Formula, Symmetry, System, Functional, Volume [A^3/atom], measured
cubic SnMg, "Fm-3m, No. 225", -, PBEsol, 25.6, -
hcp Ru, -, under 10 GPa pressure, PBEsol, 13.0, Ru (P63/mmc) at ambient pressure: volume = 13.55 Å³/atom (diffraction)
anatase TiO₂, "I4₁/amd, No. 141", under 6 GPa pressure, PBE, 11.3, TiO2 (I41/amd) at ambient pressure: volume = 11.36 Å³/atom (diffraction)
trigonal PbZnSe₂, "P3m1, No. 156", -, LDA, 28.0, -
antifluorite Na2S, Fm-3m, +0.5% biaxial strain in the (001) plane, PET-OMat-S+D3(BJ) (machine-learned potential), 22.4, unstrained Na2S (Fm-3m): volume = 23.39 Å³/atom (diffraction)
zincblende GaAs, "F-43m, No. 216", +1% (110) biaxial strain, PBE+D3, 24.2, unstrained GaAs (F-43m): volume = 22.59 Å³/atom (diffraction)
orthorhombic Hg₂CdSeTe₂, "Imm2, No. 44", -, PET-OMat-S (machine-learned potential), 34.6, -
spinel MgTi₂O₄, -, under 5 GPa pressure, PBEsol, 10.4, -
WO3, Pm-3m, +0.8% biaxial strain in the (110) plane, WC, 14.0, unstrained WO3 (P21/c): volume = 13.22 Å³/atom (diffraction)
trigonal WMo₂, "P-3m1, No. 164", -, PET-OMat-S (machine-learned potential), 15.9, -
rock-salt AgF, Fm-3m, -, PBEsol, 14.5, volume = 14.89 Å³/atom (diffraction)
hexagonal HfOsSi, "P-62m, No. 189", uniaxial [11-20] strain of -1.2%, PBEsol, 15.3, -
orthorhombic CdBeSeTe, "Pmm2, No. 25", -, LDA, 24.1, -
tetragonal Hg₂STe, "P-4m2, No. 115", uniaxial [001] strain of +0.5%, LDA, 29.1, -
monoclinic Cd₄S₂SeTe, "Cm, No. 8", -1% (001) biaxial strain, PBEsol, 27.4, -
trigonal Co₂NiSi₆, "P-3m1, No. 164", under 4 GPa pressure, PBEsol, 12.3, -
O'3-NaNiO₂, "C2/m, No. 12", -2.4% (001) biaxial strain, r2SCAN, 9.4, unstrained NaNiO2 (C2/m): volume = 9.98 Å³/atom (diffraction)
trigonal Cd₂SeTe, "P3m1, No. 156", -, PBE, 32.7, -
Sc2Bi2Te3, R-3m, -, PBE+D3(BJ), 29.3, -
hexagonal TiSe, "P6₃/mmc, No. 194", -, LDA, 16.2, volume = 17.06 Å³/atom (diffraction)
monoclinic InTlAlAs₃, "Cm, No. 8", -, PBEsol, 26.9, -
orthorhombic HfZr₃S₈, "Pmmm, No. 47", -, PBEsol, 19.7, -
monoclinic SnSiO₄, "P2₁, No. 4", -, MACE-MPA-0 (machine-learned potential), 18.7, -
orthorhombic CuAlF₄, "Cmmm, No. 65", under 1 GPa pressure, CHGNet 0.3.0 (machine-learned potential), 12.0, -
trigonal TiNb₃Mo₂C₃, "P3m1, No. 156", -, r2SCAN, 13.3, -
trigonal SnPbSSe, "P3m1, No. 156", -, LDA, 32.3, -
ZnSnO2, P4mm, -, PBE+D3(BJ), 16.8, -
tetragonal Ga₅PSb₄, "P4/mmm, No. 123", under 6 GPa pressure, rev-vdW-DF2, 20.1, -
Ti2CN, P-3m1, +2.25% uniaxial strain along [0001], GFN1-xTB (tight binding), 9.8, -
cubic ZrN, -, -, LDA, 11.6, volume = 11.99 Å³/atom (diffraction)
monoclinic Co₄ZnGa₁₁, "P2/m, No. 10", -, PBE, 15.9, -
hexagonal Ti₄InAlO₂, "P-6m2, No. 187", -, PBE, 13.8, -